At the HSE06 hybrid DFT level, GaAl4P4As (R3m, #160) (at the lattice parameters of GaAl4P4Sb) shows a calculated lowest direct band-gap energy E_dir of 2.503 eV. At the M05 level, ZnTe (P6422) (-2.4% biaxial strain in the (11-20) plane) shows a calculated lowest direct band-gap energy E_dir of 1.902 eV. Measurements on unstrained ZnTe (F-43m) find a band gap of 2.26 eV (298 K). At the DD-r2SCANH level, Sn2BO3Br (P321, #150) (at the lattice parameters of Pb2BO3Br) shows a calculated lowest direct band-gap energy E_dir of 4.339 eV. At the HSE06 hybrid DFT level, cadmium diarsenide (CdAs2) (I4122, #98) ((110) biaxial strain, ε = -1%) shows a calculated lowest direct band-gap energy E_dir of 1.570 eV, a median optical transition energy E_med of 3.933 eV, a strain-induced change in total energy of 1.917 meV per atom and a mean in-plane normal stress in the tension-positive convention of -1.089 GPa. According to HSE06 hybrid DFT, zinc oxide (ZnO) (R3m, #160) ((10-10) biaxial strain, ε = -2%) has a calculated lowest direct band-gap energy E_dir of 2.412 eV, a strain-induced change in total energy of 6.290 meV per atom and a mean in-plane normal stress in the tension-positive convention of -3.973 GPa. Experimentally, unstrained ZnO (P63mc) has a band gap of 3.37 eV (powder, 10 K, photoluminescence). At the HSE06 hybrid DFT level, GaAl6Sb4As3 (R3m, #160) ((0001) biaxial strain, ε = -1.5%) shows a calculated lowest direct band-gap energy E_dir of 1.100 eV, a strain-induced change in total energy of 5.418 meV per atom and a mean in-plane normal stress in the tension-positive convention of -2.449 GPa. According to SCAN, an atomically thin sheet of bismuth oxyiodide (BiOI) has a calculated lowest direct band-gap energy E_dir of 2.190 eV. According to LC-ωPBE, scandium fluoride (ScF3) (P63/mmc, #194) has a calculated lowest direct band-gap energy E_dir of 13.43 eV.